Formula & Symmetry & Case & Theory & Remark & Result & experiment \\
\hline
cobalt platinum silicide (CoPt₃Si₄) & Pm & - & PET-OMat-S (machine-learned potential) & - & formation energy -0.64 eV per atom & - \\
Hg2AsCl & R3m & - & SevenNet-0 (machine-learned potential) & without LO-TO splitting & highest zone-center phonon 175 cm⁻¹ & - \\
Ti3Se2O4 & C2 & +3% biaxial strain in the (001) plane & DFT (PBE) & - & energy relative to the unstrained cell 5.629 meV/atom; mean in-plane stress, positive in tension 1.236 GPa & - \\
Ni2MnIn & Fm-3m & - & DFT (r2SCAN) & - & density of states within about 0.2 eV of the Fermi level 0.704 states/eV per atom; mean Fermi velocity 4.501 10⁵ m/s; spin polarisation near the Fermi level -51.13 %; largest spin moment on one atom 3.905 μB & ordered moment 3.7 μB (for Mn, 15 K, XMCD) \\
hafnium(IV) telluride (HfTe₂) & P6₃/mmc & - & r2SCAN+rVV10 & - & density of states within about 0.2 eV of the Fermi level 0.174 states/eV per atom; energy relative to the octahedral (1T) structure 151.0 meV/atom & - \\
intermetallic Ti₄CoNiCu₂ & P4mm & +3.6% biaxial (110) strain at constant perpendicular cell length & EAM (force field) & - & energy relative to the unstrained cell 28.25 meV/atom; mean in-plane stress, positive in tension 7.807 GPa & - \\
Pb3Zr2TiO9 & Pm & - & DFT (r2SCAN) & - & hole mass (harmonic mean over directions) 0.596 m_e & - \\
Ti₃NO₃ & R-3m & - & DFT-LDA & - & volume 10.4 Å³ per atom & - \\
ReO3-type ferric fluoride & Pm-3m & +0.8% equibiaxial strain in (001) & PBE+U & - & volume 14.9 Å³ per atom & unstrained FeF3 (R-3c): volume 12.98 Å³/atom (diffraction) \\
CdTe & P63/mmc & - & DFT (PBEsol) & - & elastic constant C13 43.57 GPa; elastic constant C33 91.64 GPa; elastic constant C44 9.11 GPa & - \\
platinum mercury sulfide (Pt₂HgS₃) & P-3m1 & - & DFT (PBEsol) & - & computed band gap 0.00 eV & - \\
magnesium iridium germanide (MgIr₂Ge) & Fm-3m & - & DFT (r2SCAN) & - & density 14.16 g/cm³; mean distance to the nearest neighbour 2.637 Å; lattice constant a 6.089 Å; mean distance from the Ge site to its 8 nearest neighbours 2.637 Å & - \\